Calculated properties

According to DFT (r2SCAN), half-Heusler TiPtGe (temperature: 300) has a lattice thermal conductivity in its best direction at 300 K by the Boltzmann equation in r2SCAN of 27.10 W/(m K), a lattice thermal conductivity in its worst direction at 300 K by the Boltzmann equation in r2SCAN of 27.10 W/(m K), a ratio of the best direction's lattice thermal conductivity to the worst's at 300 K by the Boltzmann equation in r2SCAN of 1.00, a mean lattice thermal conductivity with one isotope of each element at 300 K by the Boltzmann equation in r2SCAN of 28.02 W/(m K), a mean width of the phonons, as a share of their frequency, at 300 K by the Boltzmann equation in r2SCAN of 0.4 % and a share of the lattice thermal conductivity that is tunnelling between modes at 300 K by the Boltzmann equation in r2SCAN of 1 %.
According to DFT (r2SCAN), D022 VPt3 in I4/mmm has an energy of formation of -0.5 eV per atom. When VPt3 (I4/mmm) is measured, the formation enthalpy is -110 kJ/mol (direct synthesis calorimetry at 1473 K).
At the G0W0@r2SCAN level, TiSnO$_4$ in Cmm2 shows a least direct gap by G0W0 from r2SCAN of 3.92 eV and an excess of the least direct gap over the band gap by G0W0 from r2SCAN of 0.00 eV.
At the DFT-PBEsol level, Mg$_3$Ir$_2$H$_4$ in Cmmm shows a net moment of 0.0 μB per atom.
At the DFT (r2SCAN) level, Li$_3$Ba$_4$Ge$_3$As$_2$ in Pmm2 shows a volume of 28 Å³ per atom.
At the DFT-PBEsol level, SrCaHg$_2$ in Fm-3m shows an energy of formation of -0.6 eV per atom.
At the phonons alone in PBEsol, at 300 K level, Pd$_3$Bi$_2$Te$_2$ in P-3m1 shows a mean free path of electrons at 300 K of 8.1 nm.
According to self-consistent phonons (a learned potential corrected by r2SCAN, on DFT's structure as the potential relaxed it when warm), LaBeGeH in P3m1 (temperature: 300) has a lowest static frequency in the superlattice at 300 K by SCPH in a potential corrected to r2SCAN of 59 cm⁻¹, a static frequency of the softest mode that doubles the cell at 300 K by SCPH in a potential corrected to r2SCAN of 103 cm⁻¹, a static frequency of the lowest optical mode at Γ at 300 K by SCPH in a potential corrected to r2SCAN of 153 cm⁻¹, a static frequency of the lowest optical mode at Γ, if it's polar, at 300 K by SCPH in a potential corrected to r2SCAN of 153 cm⁻¹, an anharmonicity σ at 300 K by SCPH in a potential corrected to r2SCAN of 0.33 and a volume at 300 K by SCPH in a potential corrected to r2SCAN of 16.17 Å³ per atom.
According to DFT (r2SCAN), CaGa$_2$ in Imma has a density of 4.74 g/cm³, an energy above competing phases of 22 meV/atom, a cohesive energy of 3.17 eV/atom and a states at Fermi level of 0.26 per eV per atom.
At the vdW-DF3-opt2 level, TlIrO$_4$ in P2/m shows a largest atomic moment of 0.46 μB, a magnetisation of 0.00 T, a size of the spin polarisation at Fermi level of 0.0 % and a lead of parallel spins over the best other order of -18 meV per magnetic atom.
According to DFT (r2SCAN), CrB-type ThCo has an energy of formation of -0.2 eV per atom.
According to DD-r2SCANH with spin-orbit coupling, BiSI in Pmmn has a theoretical band gap of 1.3 eV. As measured, BiSI (Pnma) has a band gap of 1.59 eV.
According to DFT (r2SCAN), CuIn$_3$P$_2$S$_2$ in P-4m2 has a mean linear thermal expansion at 300 K in the full quasi-harmonic approximation by r2SCAN of 7.3 10⁻⁶/K and a thermal expansion along the least expanding axis at 300 K by r2SCAN of 5.4 10⁻⁶/K.
At the phonons alone in PBEsol, at 300 K level, YbCu$_2$Si$_2$ in I4/mmm shows a mean free path of electrons at 300 K of 15.9 nm.
At the phonons at Γ and the response to a field (r2SCAN) level, CuBe$_2$BS$_4$ in Pmn2$_1$ (temperature: 300, bands: hse06, carriers: holes, doping: 19) shows a static permittivity, as AMSET was given it of 7.8 and a polar phonon's effective energy of 74 meV.
According to DFT (r2SCAN), calcium pyroniobate (Ca$_2$Nb$_2$O$_7$) in Pna2$_1$ has a volume of 13 Å³ per atom. In experiments on Ca2Nb2O7 (P21), the volume is 12.75 Å³/atom (diffraction).
According to r2SCAN+rVV10, from the optical spectrum, KMg$_3$Pt$_2$ in P6/mmm has a plasma energy of the free electrons of 5.14 eV.
At the phonons alone in r2SCAN, at 300 K level, Li$_3$Pd$_4$Pb in I4/mmm shows a mean free path of electrons at 300 K in r2SCAN of 22.8 nm.
At the DFT (r2SCAN) level, PtSnSe in R3 shows a net moment of 0.0 μB per atom.
According to r2SCAN+rVV10, Sr$_2$SiS$_4$ in P2$_1$ has a volume of 24 Å³ per atom.
At the hybrid DFT (HSE06) level, Rb$_3$Bi in P6$_3$/mmc shows a theoretical least direct gap of 0.33 eV and a density of 3.70 g/cm³. As measured, Rb3Bi (cubic, Fm-3m) has a density of 4.27 g/cm³ (X-ray density).
According to r2SCAN, for the best-conducting or the mean polarisation, MgCuIn in Pnma (wavelength: 633, thickness: 10) has an energy of the lowest plasmon for the best-conducting or the mean polarisation of 12.39 eV.
At the r2SCAN+rVV10 level, Na$_2$SnSe$_3$ in P2$_1$/c shows a net moment of 0.0 μB per atom.
At the DFT (r2SCAN) level, MgVN2 in R-3m shows a density of 4.65 g/cm³, an energy above competing phases of 34 meV/atom, a cohesive energy of 5.17 eV/atom and a states at Fermi level of 0.18 per eV per atom.